| crystal | space group | system | measured | functional | remark | result |
|---|---|---|---|---|---|---|
| TiNbO4 (100) | No. 119 | d_slab = 3.9 Å | - | BLYP | - | work function 3.60 eV |
| SbTe2 | No. 164 | neutral tellurium-on-antimony antisite defect, 27-atom host supercell, Te-rich regime | - | DFT-PBEsol | doubtful | formation energy E_f -0.03 eV |
| WCo | P-6m2 | - | - | DFT-PBE | - | magnetic moment per atom 0.26 Bohr magnetons per atom |
| MoPBr | No. 186 | 2D sheet, 2L | - | optB88-vdW | doubtful | work function 5.87 eV |
| ordered Hf0.5Zr0.5S2 | No. 12 | 2D sheet, 2L | - | rev-vdW-DF2 | - | electron affinity χ 5.48 eV |
| fluorite-type LuH2 | Fm-3m | (110) surface, 3.5 Å film | - | DFT-r2SCAN | - | D(E) averaged from about 0.2 eV below to about 0.2 eV above EF 0.265 states/eV per atom |
| TaSn3Se8 | No. 10 | - | - | PBE+D3(BJ) | - | D(E) averaged from about 0.4 eV below to about 0.4 eV above EF 0.240 states/eV per atom |
| VNiF (11-20) | No. 160 | d_slab = 5.2 Å | - | PET-OMAD-S (machine-learned potential) | - | E_surf 1.47 J/m2 |
| NiFe | R-3m | (10-10) surface, 5.0 Å film | - | SevenNet-0 (machine-learned potential) | - | E_surf 2.24 J/m2 |
| alpha-LiGaO2 | R-3m | (11-20) surface, 5.8 Å film | - | HSE06@PBE | - | IP 7.31 eV |
| Ti2CN | No. 59 | - | - | DFT-PBEsol | - | D(E) averaged from about 0.4 eV below to about 0.4 eV above EF 0.277 states/eV per atom |
| zinc metaphosphate (ZnP2O6) | No. 15 | - | a = 9.734, b = 8.889, c = 4.963 Å (diffraction structure determination, on the paper's own axes); ZnP2O6 (amorphous): density 2.88 g/cm³ (melt-quenched glass) | DFT-PBE | - | lattice parameter along the a axis 9.972 Å; b 9.123 Å; c 5.023 Å; density 3.438 g/cc; average nearest-neighbor distance 1.584 Å; β (conventional cell) 109.3 ° |
| ordered Ge0.25Si0.75O2 | No. 65 | boron dopant on a silicon site (site 1 of 2), substitution level 1/6 | - | revTPSS | - | calculated widest band gap in the vicinity of the Fermi level 3.919 eV; calculated energy separation between the highest filled and lowest empty states 0.000 eV |
| SnGeSi (100) | No. 12 | 12.4 Å slab, dangling bonds saturated with H | - | HSEsol | - | calculated minimum direct band gap 1.303 eV |
| B2NP (11-20) | No. 160 | d_slab = 10.2 Å | - | HSEsol | doubtful: the step to a band edge, which was taken from another method's bands, may not hold here | electron affinity χ 4.49 eV |
| Ni2CuAl3 | No. 99 | - | - | r2SCAN+rVV10 | - | D(E) averaged from about 0.4 eV below to about 0.4 eV above EF 0.308 states/eV per atom |